Relaxed structures from a DFT study of Pd on Ti's site in BaTiO3 (P4mm)

They can include metastable forms and reference structures, such as a clean host or a free molecule. Learned potentials proposed many of the starting structures, and made any amorphous part.

A periodic cell (Ba12O36PdTi11, charge -2), relaxed in DD-RSH-CAM with forces of up to 0.14 eV/Å left:
60
Lattice="-3.972 -7.944 -4.1134 3.972 -7.944 4.1134 -7.944 3.972 4.1134" pbc="T T T"
Ti -5.929 -5.949 -2.168
Pd -1.985 -5.956 -2.053
O -1.985 -11.924 -2.003
O -3.944 -9.944 -2.011
O -1.981 -8.037 -2.032
O -5.96 -7.917 -2.002
O -7.955 -5.951 -2
O -4.05 -5.948 -2.004
O -1.983 -3.881 -1.998
Ba -3.953 -11.897 -0.023
O -5.952 -9.901 -0.032
Ba -3.951 -7.928 -0.047
Ba -3.932 -3.981 -0.023
Ba -0.044 -3.978 -0.033
Ba -7.984 -3.934 -0.046
O -1.975 -13.885 0.141
O -1.928 -9.925 0.136
O -9.928 -5.973 0.113
O -5.954 -5.903 0.129
O -5.952 -2.01 0.127
O -1.973 -1.987 0.182
O -2 -5.986 0.398
Ti -1.979 -9.927 1.941
Ti -5.956 -5.958 1.927
Ti -9.929 -5.945 1.928
Ti -5.987 -1.999 1.929
Ti -5.948 -9.931 1.981
O -3.934 -9.927 1.994
O -5.958 -7.895 2
Ti -1.989 -1.997 2.048
O -1.99 -11.897 2.118
O 0.009 -9.919 2.128
O 1.986 -7.931 2.13
O -7.932 -5.969 2.099
Ti -1.976 -5.973 2.106
O -5.955 -3.963 2.122
O -7.87 -1.984 2.083
O -3.981 -1.989 2.107
O -5.951 -0.006 2.115
O -1.987 -7.992 2.197
O -4.018 -5.964 2.193
O 0.011 -5.966 2.194
O -1.986 -3.965 2.184
O -5.967 -9.929 3.731
Ba -7.922 -11.885 4.082
Ba -7.903 -7.984 4.067
Ba -4.036 -7.995 4.093
Ba 0.034 -7.972 4.113
Ba -7.972 -3.953 4.061
Ba -3.989 -3.958 4.089
Ba -3.966 -0.005 4.063
O -2.001 -6.014 4.259
O -5.985 -5.942 4.271
O -6.019 -1.987 4.254
Ti -5.971 -5.968 6.075
Ti -1.994 -5.968 6.061
O -1.982 -4.016 6.108
Ti -5.956 -1.983 6.053
O -4.024 -1.986 6.108
O -3.96 -5.945 6.235

A periodic cell (Ba12O36PdTi11, charge -2), relaxed in DD-RSH-CAM with forces of up to 0.17 eV/Å left:
60
Lattice="-3.972 -7.944 -4.1134 3.972 -7.944 4.1134 -7.944 3.972 4.1134" pbc="T T T"
Ti -5.94 -5.953 -2.166
Pd -1.987 -5.957 -2.054
O -1.982 -11.938 -1.992
O -3.95 -9.959 -2.008
O -1.982 -8.082 -2.02
O -5.973 -7.92 -2.001
O -7.967 -5.944 -2.001
O -4.093 -5.947 -1.999
Ba -3.966 -11.898 -0.023
O -5.952 -9.91 -0.024
Ba -3.968 -7.944 -0.047
Ba -3.944 -3.973 -0.035
Ba -7.978 -3.949 -0.035
O -1.99 -13.887 0.138
O -1.94 -9.934 0.144
O -9.931 -5.988 0.111
O -5.966 -5.916 0.133
O -5.939 -2.004 0.118
O -1.974 -1.976 0.183
O -1.995 -5.979 0.328
Ti -1.986 -9.923 1.945
Ti -9.935 -5.959 1.927
Ti -5.951 -5.966 1.929
Ti -5.975 -1.999 1.925
Ti -5.952 -9.932 2.02
O -3.945 -9.921 2.018
O -5.954 -7.908 2.022
O -2.002 -11.89 2.119
O 1.993 -11.779 2.12
O 0.005 -9.904 2.121
O 1.991 -7.92 2.135
O -7.927 -5.982 2.104
Ti -1.974 -5.972 2.065
O -5.944 -3.968 2.112
O -7.826 -1.985 2.086
O -3.971 -1.994 2.111
Ti -1.997 -2.005 2.053
O -5.942 0.002 2.1
O -1.996 -7.978 2.174
O -4.007 -5.969 2.167
O -0.002 -5.966 2.169
O -1.995 -3.976 2.163
O -5.961 -9.929 3.795
Ba -7.929 -11.904 4.094
Ba -7.909 -7.969 4.081
Ba -4.022 -7.976 4.098
Ba 0.029 -7.966 4.103
Ba -7.958 -3.962 4.055
Ba -3.981 -3.959 4.091
Ba -7.974 0.005 4.072
Ba -3.965 -0.008 4.069
O -1.998 -5.998 4.245
O -5.976 -5.926 4.259
O -5.997 -1.986 4.257
Ti -5.972 -5.954 6.066
Ti -1.987 -5.961 6.058
O -1.979 -4.002 6.128
Ti -5.955 -1.982 6.056
O -4.01 -1.985 6.135
O -3.949 -5.934 6.226
